{"compound": "chalcopyrite silver aluminum selenide", "method": "r²SCAN", "lowest optical phonon at the zone centre (negative if imaginary) [cm⁻¹]": 27.74, "mean electronic relative permittivity": 6.099, "mean lattice thermal conductivity at 300 K [W/(m K)]": 0.931, "lattice thermal conductivity across the c axis at 300 K [W/(m K)]": 0.998, "lattice thermal conductivity along the c axis at 300 K [W/(m K)]": 0.798, "mean lattice thermal conductivity at 300 K with a single isotope of each element [W/(m K)]": 0.935}
{"compound": "rhombohedral BaIrH6", "space_group": "R-3m", "method": "HSE06", "formation energy [eV/atom]": -0.16}
{"compound": "rhombohedral Ba2Mg3Al", "space_group": "R-3m", "method": "HISS", "lowest optical phonon at the zone centre (negative if imaginary) [cm⁻¹]": 84.16}
{"compound": "monoclinic NaLa2TaSO5", "space_group": "Pc", "method": "HSE06", "calculated band gap [eV]": 4.85}
{"compound": "trigonal Nb2SnS3Se3", "space_group": "P3m1", "method": "HLE17", "density of states within about 0.2 eV of the Fermi level [states/eV per atom]": 0.538}
{"compound": "orthorhombic lanthanum lutetium oxide", "system": "biaxial ε∥ = +2%, (001) plane", "method": "r²SCAN", "longest distance from Lu to its first shell of neighbours [Å]": 2.264, "strain normal to the (001) plane [%]": -1.712}
{"compound": "trigonal RbSnAs", "space_group": "P3m1", "method": "HSE06", "elastic Debye temperature [K]": 188.2}
{"compound": "rhombohedral Sc2Ga2AlN5", "space_group": "R3m", "method": "MACE-MPA-0 (machine-learned potential)", "volume [Å³/atom]": 10.2}
{"compound": "trigonal Mg5ZnO6", "space_group": "P-3m1", "system": "P = 20 GPa", "method": "r²SCAN", "lattice constant a [Å]": 2.885, "lattice constant c [Å]": 14.13, "density [g/cm³]": 4.613, "mean distance to the nearest neighbour [Å]": 2.034, "shortest distance from O to its first shell of neighbours [Å]": 2.021, "longest distance from O to its first shell of neighbours [Å]": 2.074}
{"compound": "Ga3AlN3As", "space_group": "Pm", "system": "on the lattice of In3AlN3As", "method": "PET-MAD-S 1.6 (machine-learned potential)", "lowest optical phonon at the zone centre (negative if imaginary) [cm⁻¹]": 92.89}
{"compound": "tetragonal AlBP2", "space_group": "P-4m2", "system": "P = 4 GPa", "method": "PET-MAD-S 1.6 (machine-learned potential)", "remark": "without LO-TO splitting", "highest zone-center phonon frequency [cm-1]": 706}
{"compound": "bct silicon", "space_group": "I4/mmm", "system": "uniaxial strain ∥ [001]: +1.5%", "method": "WC", "volume [Å³/atom]": 21.7, "measured": "unstrained Si (Fd-3m): volume 20.02 Å³/atom (diffraction)"}